Computed values

V3W6Mo2 [C2/m]
functional: PET-OMat-S (machine-learned potential)
shear modulus (Hill average): 100.7 GPa
Young's modulus (Hill average): 267.3 GPa
Poisson's ratio (Hill average): 0.328
longitudinal speed of sound in a polycrystal: 5.253 km/s
transverse speed of sound in a polycrystal: 2.660 km/s
elastic Debye temperature: 357.1 K

In3O [R-3c]
functional: r2SCAN
energy of formation: -0.46 eV/atom

BaSrNb2O6 [Fm-3m]
functional: MACE-MPA-0 (machine-learned potential)
volume: 13.9 Å³/atom

NiGe [P213], under uniaxial strain of -1% in the [111] direction
functional: OFR2
remark: doubtful: the average over energy may be far from the value at the Fermi level itself, and can even change the other way
density of states within about 0.2 eV of the Fermi level: 0.411 states/eV per atom

Au3Sn [Fm-3m]
functional: PBEsol
remark: doubtful
mean Fermi velocity: 11.09 10⁵ m/s

EuPd6Bi [Cmmm]
functional: PBEsol
net moment: 0.82 μB/atom

Ag3TlGa2Se6 [C2/m]
functional: HSE06
calculated band gap: 0.00 eV

CsCl-type MgLa
functional: BLYP
bulk modulus: 30 GPa

MgZn4SSe4 [R3m], +0.75% biaxial strain in the (10-10) plane
functional: MACE-MPA-0 (machine-learned potential)
energy relative to the unstrained cell: 0.828 meV/atom
mean in-plane stress, positive in tension: 0.742 GPa

Ga2B2N3As [P3m1], P = 2 GPa
functional: r2SCAN+rVV10
lattice constant a: 2.619 Å
lattice constant c: 16.21 Å
density: 4.797 g/cm³
mean distance to the nearest neighbour: 1.869 Å
shortest distance from As to its first shell of neighbours: 1.919 Å
longest distance from As to its first shell of neighbours: 1.919 Å

C4HClN2S2 [P21/c], at 1.5 GPa
functional: LDA
volume: 13.5 Å³/atom
experimental value: C4HClN2S2 (P21/c) at ambient pressure: volume 16.40 Å³/atom (100 K, diffraction)

Ge8Cd2SeS5Te4 [Cm]
functional: r2SCAN
remark: doubtful
mean electron mass: 0.28 m_e

alpha-Bi
functional: r2SCAN
lattice constant a: 4.535 Å
lattice constant c: 12.36 Å
density: 9.457 g/cm³
mean distance to the nearest neighbour: 3.073 Å
shortest distance from Bi to its first shell of neighbours: 3.073 Å
longest distance from Bi to its first shell of neighbours: 3.629 Å
experimental value: a = 4.537, c = 11.837 Å (A7, 293 K), density 9.8 g/cm³ (A7, 293 K)

In2B2PSb3 [P-4m2]
functional: HSE06
remark: doubtful
calculated smallest direct gap: 0.280 eV

γ′-TaCo3, +1.5% [001]/[110] shear strain
functional: PBEsol+DMFT
largest lasting moment of a d shell in the paramagnet: 0.217 μB
largest instantaneous moment of a d shell: 1.438 μB
mass enhancement of the quasiparticles: 1.482

In5Al3PSb7 [Pmm2]
functional: r2SCAN
volume: 31.6 Å³/atom

Zn3PbHg2S6 [P1]
functional: PBEsol
elastic Debye temperature: 188.6 K

Pd7Pb [Fm-3m], P = 4 GPa
functional: BEEF-vdW
volume: 16.3 Å³/atom

Pt7Pd [Fm-3m], at 3 GPa
functional: PET-OMat-S (machine-learned potential)
volume: 15.4 Å³/atom

MnTiVS4 [Cm]
functional: PET-OMat-S (machine-learned potential)
volume: 15.8 Å³/atom

Au3Cu7 [C2/m], under uniaxial strain of -1.2% in the [100] direction
functional: HISS
density of states within about 0.2 eV of the Fermi level: 0.205 states/eV per atom

Zr4C [Pm-3m]
functional: PET-OMat-S (machine-learned potential)
energy of formation: -0.28 eV/atom

hcp Hf
functional: PET-MAD-S 1.6 (machine-learned potential)
volume: 22.5 Å³/atom
experimental value: volume 22.35 Å³/atom (diffraction)

MnFe3Si4 [R3], under biaxial strain of +1.6% in the (0001) plane, other dimensions fixed
functional: PBEsol
mean distance to the nearest neighbour: 2.286 Å
shortest distance from Fe to its first shell of neighbours: 2.287 Å
longest distance from Fe to its first shell of neighbours: 2.790 Å

MgCdCl2 [C2/m]
functional: LDA
remark: doubtful
mean electron mass: 0.18 m_e

C13H12N2O2 [P-1], P = 3 GPa
functional: r2SCAN+D3(BJ)
remark: without LO-TO splitting
top optical phonon: 3242 cm-1

HgZn5Se2Te4 [P3m1]
functional: PET-MAD-S 1.6 (machine-learned potential)
elastic constant C44: 19.58 GPa
Poisson's ratio (Hill average): 0.297
longitudinal speed of sound in a polycrystal: 3.636 km/s
transverse speed of sound in a polycrystal: 1.952 km/s
elastic Debye temperature: 214.7 K

Ti2RuNiBi2 [I-42d], ε_biax = -0.8% in the (001) plane
functional: PBE0-1/3
calculated band gap: 1.62 eV

BeMn3Te4 [P-4m2], under uniaxial strain of +2.25% in the [110] direction
functional: HSE06
largest spin moment on one atom: 4.472 μB

Nb2RuIrO8 [Imm2]
functional: MACE-MPA-0 (machine-learned potential)
shear modulus (Hill average): 64.32 GPa
Young's modulus (Hill average): 176.9 GPa
Poisson's ratio (Hill average): 0.375
longitudinal speed of sound in a polycrystal: 6.685 km/s
transverse speed of sound in a polycrystal: 2.986 km/s
elastic Debye temperature: 442.5 K

TaOsP [Pnma]
functional: MS-PBEl
density of states within about 0.4 eV of the Fermi level: 0.363 states/eV per atom

Sc2IrNi2Pt [C2/c]
functional: vdW-DF2
density of states within about 0.4 eV of the Fermi level: 0.862 states/eV per atom